DFT results

According to DFT (LDA), Rh3Cr (Pm-3m, cubic) (remark: without LO-TO splitting) has a highest-frequency Γ mode without LO–TO splitting of 242 cm-1.
At the DFT (LDA) level, HfBa3O5 (I4/mcm, tetragonal) (remark: without LO-TO splitting) shows a highest-frequency Γ mode without LO–TO splitting of 767 cm-1.
According to DFT (LDA), α-Ta2C (-1.5% biaxial strain parallel to (0001), zero out-of-plane strain) (remark: without LO-TO splitting) has a highest-frequency Γ mode without LO–TO splitting of 707 cm-1.
According to MACE-MPA-0 (machine-learned potential), Rh3CaSrO8 (R3m, rhombohedral) (remark: without LO-TO splitting) has a highest-frequency Γ mode without LO–TO splitting of 547 cm-1.
At the DFT-r2SCAN level, cubic ZrN ((110) plane strained biaxially by +3%) (remark: without LO-TO splitting) shows a highest-frequency Γ mode without LO–TO splitting of 474 cm-1.
At the DFT-PBE level, GaAlSc4N6 (C2, monoclinic) (remark: without LO-TO splitting) shows a highest-frequency Γ mode without LO–TO splitting of 650 cm-1.
According to rigid-ion Morse (force field), cubic TiSrO3 (Pm-3m, cubic) (external pressure of 4 GPa) (remark: without LO-TO splitting) has a highest-frequency Γ mode without LO–TO splitting of 713 cm-1. In experiments on TiSrO3 (cubic perovskite, Pm-3m) at ambient pressure, the highest zone-centre phonon is 546.1 cm⁻¹ (single crystal, 300 K, FTIR reflectivity).
According to DFT-r2SCAN, a two-dimensional crystal of SnS2 (remark: without LO-TO splitting) has a highest-frequency Γ mode without LO–TO splitting of 368 cm-1.
According to DFT-r2SCAN, WC-type WN (remark: without LO-TO splitting) has a highest-frequency Γ mode without LO–TO splitting of 477 cm-1.
According to GFN1-xTB (tight binding), a two-dimensional crystal of PbSe (under an in-plane biaxial strain of +2.4%) (remark: without LO-TO splitting) has a highest-frequency Γ mode without LO–TO splitting of 202 cm-1.
According to r2SCAN+rVV10, CrI3 (R-3) (remark: without LO-TO splitting) has a highest-frequency Γ mode without LO–TO splitting of 253 cm-1.
According to DFT-PBEsol, IrRhO4 (Cmmm, orthorhombic) (remark: without LO-TO splitting) has a highest-frequency Γ mode without LO–TO splitting of 751 cm-1.